Calculated properties

A neutral C vacancy (5-fold site) in KLaC4 in C2 (24-atom cell, from the pure elements) was studied in PBEsol, where its defect formation energy equals 2.34 eV.
Within LDA, the (001) surface of fcc elemental ruthenium (16.9 Å thick film) (remark: doubtful: it includes the strain energy of another functional's geometry) is found to have a surface energy of 3.68 J/m2.
Within r2SCAN, As substituting for S in rock-salt MgS in Fm-3m (1 in 16) is found to have a lattice constant a of 5.226 Å, a mean distance from the doped site to its 6 nearest neighbours of 2.656 Å and a change in volume per atom of 1.305 %.
Within WC, the (110) surface of Nb2Mo3 in C2/m (12.7 Å film) is found to have a density of states within about 0.2 eV of the Fermi level of 0.802 states/eV per atom.
Within PET-OMat-S (machine-learned potential), ordered AlP0.5As0.5 in R3m, #160 is found to have a volume of 22.2 Å³/atom.
A neutral P vacancy (site 1 of 4) in In5Ga2P7 in Cm (28-atom cell, from the pure elements) was studied in PET-OMat-S (machine-learned potential), where its defect formation energy equals 2.26 eV.
When the (110) surface of ZnTe (F-43m) is measured, the ionisation energy is 5.75 eV ((110) face). Within PBEsol, the (110) surface of zinc telluride in F-43m, #216 (19.7 Å thick film) is found to have an ionization energy of 5.18 eV.
Within PET-OMat-S (machine-learned potential), an Y substitutional on Zr in ordered Hf0.5Zr0.5O2 in P-4m2, #115 (1-in-4 replacement) is found to have a substitution energy of 2.05 eV.
Within WC, an As substitutional on S (site 1 of 3) in Cd4ZnS3Se2 in Cm, #8 (1-in-9 replacement) (remark: doubtful: the moment doesn't fit the electron count, so bands are partly filled on this k-mesh) is found to have a net spin moment of the cell of 0.541 μB and a largest spin moment on one atom of 0.082 μB.
Within PBE, YSc2N3 in P-3m1 (remark: doubtful) is found to have an elastic constant C44 of 133.1 GPa, a Poisson's ratio (Hill average) of 0.200, a longitudinal speed of sound in a polycrystal of 8.629 km/s, a transverse speed of sound in a polycrystal of 5.283 km/s and an elastic Debye temperature of 746.5 K.
Within HSE06@PBE, Cs2PdPt2Se4 in Fmmm, #69 is found to have a calculated band gap of 1.69 eV.
A Rh substitutional on Ag in Heusler LiAg2Sn in Fm-3m, #225 (1-in-16 replacement) was studied in PBE, where its lattice constant a equals 6.650 Å, its mean distance from the doped site to its 8 nearest neighbours equals 2.793 Å and its change in volume per atom equals -1.532 %.
A Cu substitutional on Ti (site 1 of 2) in HfZrTi2S8 in Pm, #6 (1-in-4 replacement) was studied in r2SCAN (remark: doubtful: it includes the strain energy of another functional's geometry), where its substitution energy equals 5.49 eV.
A Si substitutional on B in a sheet of boron monoarsenide (1-in-16 replacement) was studied in HSEsol (remark: doubtful: the step to a band edge, which was taken from another method's bands, may not hold here), where its electron affinity equals 4.45 eV.
Within PBE, LiAgTa2O6 in R3, #146 is found to have a calculated widest gap near the Fermi level of 2.280 eV and a calculated gap between filled and empty levels of 2.280 eV.
Within LDA, a B substitutional on Si in PbSiGe2 in P-4m2, #115 (1-in-8 replacement) (remark: doubtful: it includes the strain energy of another functional's geometry) is found to have a substitution energy of 1.00 eV.
Within SevenNet-0 (machine-learned potential), ZnSc2N2F2 in F-43m is found to have a shear modulus (Hill average) of 26.13 GPa, a Young's modulus (Hill average) of 72.49 GPa, an elastic constant C11 of 135.3 GPa, an elastic constant C12 of 93.17 GPa, an elastic constant C44 of 30.18 GPa and a highest zone-centre vibration of the computed cell of 692.3 cm⁻¹.
The (11-20) surface of Zn5SSe4 in R3m (6.0 Å film) was studied in PBE, where its mean distance to the nearest neighbour equals 2.395 Å, its distance between the film's outermost nuclei equals 4.377 Å and its shortest distance between two atoms equals 2.282 Å.
InAl2Ga3N6 in P1, #1 was studied in PBE (remark: doubtful: it includes the strain energy of another functional's geometry), where its energy of mixing from InGa5N6 and InAl5N6 in the R3 structure equals -3.521 meV/atom.
Nb2AlC MAX phase in P63/mmc was studied in RPBE, where its density of states within about 0.4 eV of the Fermi level equals 0.380 states/eV per atom.
Within PBE, the (001) surface of CoCu2 in I4/mmm, #139 (11.2 Å thick film) is found to have a mean distance to the nearest neighbour of 2.493 Å, a distance between the film's outermost nuclei of 9.239 Å and a shortest distance between two atoms of 2.493 Å.
Within PBEsol, the (110) surface of chromium tetraboride in Immm, #71 (4.9 Å thick film) (remark: doubtful) is found to have a surface energy of 2.74 J/m2.
Within PBE+rVV10L, a two-dimensional crystal of SnBiSbTe4 in R3m, #160 (N = 2 layers) (remark: doubtful) is found to have an electron affinity of 4.34 eV.
Mn2FeNi in P4/mmm, #123 was studied in PBEsol, where its calculated band gap equals 0.00 eV.